{"compound": "Y3Ru2Ag", "space_group": "P4/mmm", "method": "PBEsol", "density of states within about 0.4 eV of the Fermi energy [states/eV per atom]": 0.518, "maximum phonon frequency at Γ (simulation cell) [cm⁻¹]": 213.7}
{"compound": "ferrous oxide", "space_group": "Cmc21", "system": "cell parameters taken from MnO", "method": "LDA", "density of states within about 0.4 eV of the Fermi energy [states/eV per atom]": 1.336, "maximum site-projected spin moment [μB]": 3.039, "experimental value": "FeO (Fm-3m): ordered moment 4.03 μB (for Fe, for the composition Fe₀.₉₉O, at 8 K, by neutron diffraction, on a powder)"}
{"compound": "AgAuGe2Se2S4", "space_group": "Cm", "method": "optB88-vdW", "density of states within about 0.4 eV of the Fermi energy [states/eV per atom]": 0.429}
{"compound": "Zn2HgGe3As6", "space_group": "C2", "method": "r²SCAN+SOC", "density of states within about 0.4 eV of the Fermi energy [states/eV per atom]": 0.101}
{"compound": "Ir2CdGa", "space_group": "Cmmm", "method": "LDA", "density of states within about 0.4 eV of the Fermi energy [states/eV per atom]": 0.457}
{"compound": "Zr4AuIn", "space_group": "P2/m", "method": "HSE06", "density of states within about 0.4 eV of the Fermi energy [states/eV per atom]": 0.650}
{"compound": "Ti2MoAlC2", "space_group": "P3m1", "method": "r2SCAN", "density of states within about 0.4 eV of the Fermi energy [states/eV per atom]": 0.359}
{"compound": "Ca2EuLa3Zn3In3", "space_group": "Imm2", "method": "PBEsol+D3(BJ)+U", "density of states within about 0.4 eV of the Fermi energy [states/eV per atom]": 0.674, "spin polarization near the Fermi level [%]": 5.08, "maximum site-projected spin moment [μB]": 6.757}
{"compound": "W2TiMoSe8", "space_group": "Pmm2", "system": "shear strain of +0.75% between the [010] and [100] directions", "method": "HSEsol+SOC", "density of states within about 0.4 eV of the Fermi energy [states/eV per atom]": 0.199}
{"compound": "Pd3Ge", "space_group": "I4/mcm", "method": "vdW-DF-cx", "density of states within about 0.4 eV of the Fermi energy [states/eV per atom]": 0.340}
{"compound": "Mg2LaYSc2Pt4", "space_group": "C222", "method": "HSE06", "density of states within about 0.4 eV of the Fermi energy [states/eV per atom]": 0.546, "maximum phonon frequency at Γ (simulation cell) [cm⁻¹]": 345.3, "MgLaScPt2–MgYScPt2 mixing energy (I-4m2 endmembers as reference) [meV per atom]": -0.036}
{"compound": "TaTi2Mo9", "space_group": "Immm", "method": "vdW-DF-C09", "density of states within about 0.4 eV of the Fermi energy [states/eV per atom]": 0.630}
{"compound": "CsCl-type RuZr", "method": "r²SCAN+D3(BJ)", "density of states within about 0.4 eV of the Fermi energy [states/eV per atom]": 0.314}
{"compound": "Ag5In", "space_group": "P2/m", "method": "HSE06", "remark": "doubtful", "density of states within about 0.4 eV of the Fermi energy [states/eV per atom]": 0.264}
{"compound": "VSi5C6", "space_group": "P3m1", "method": "r²SCAN+D3(BJ)-ATM", "density of states within about 0.4 eV of the Fermi energy [states/eV per atom]": 0.129, "spin polarization near the Fermi level [%]": 57.82, "maximum site-projected spin moment [μB]": 0.773}
{"compound": "ZrRu3O8", "space_group": "Immm", "system": "cell parameters taken from TiRu3O8", "method": "PBEsol", "density of states within about 0.4 eV of the Fermi energy [states/eV per atom]": 0.569}
{"compound": "Sc4HfTiIn6", "space_group": "I4/mmm", "system": "under biaxial strain of +2.25% in the (001) plane, other dimensions fixed", "method": "HSE06", "density of states within about 0.4 eV of the Fermi energy [states/eV per atom]": 0.444, "spin polarization near the Fermi level [%]": 13.77, "maximum site-projected spin moment [μB]": 1.349, "E_strained − E_unstrained [meV per atom]": 15.29, "⟨σ_∥⟩ (tension positive) [GPa]": 3.626}
{"compound": "Zn3LaAl8", "space_group": "P3m1", "system": "cell parameters taken from Mg3LaAl8", "method": "HSE06", "density of states within about 0.4 eV of the Fermi energy [states/eV per atom]": 0.389}
{"compound": "TaNi2", "space_group": "Fd-3m", "method": "mBEEF", "density of states within about 0.4 eV of the Fermi energy [states/eV per atom]": 1.190}
{"compound": "Sc3SnO", "space_group": "Pm-3m", "method": "LDA", "density of states within about 0.4 eV of the Fermi energy [states/eV per atom]": 0.921}
{"compound": "niobium monosulfide", "space_group": "Pnma", "system": "cell parameters taken from VS", "method": "r2SCAN", "density of states within about 0.4 eV of the Fermi energy [states/eV per atom]": 0.471}
{"compound": "Mo5Si", "space_group": "Cmmm", "method": "HSE06", "density of states within about 0.4 eV of the Fermi energy [states/eV per atom]": 0.631, "maximum phonon frequency at Γ (simulation cell) [cm⁻¹]": 320.5}
{"compound": "YSc2InP", "space_group": "P4/mmm", "method": "HISS", "density of states within about 0.4 eV of the Fermi energy [states/eV per atom]": 0.383, "maximum phonon frequency at Γ (simulation cell) [cm⁻¹]": 502.9}
{"compound": "Rh", "space_group": "Fm-3m", "method": "HSE06", "density of states within about 0.4 eV of the Fermi energy [states/eV per atom]": 0.862}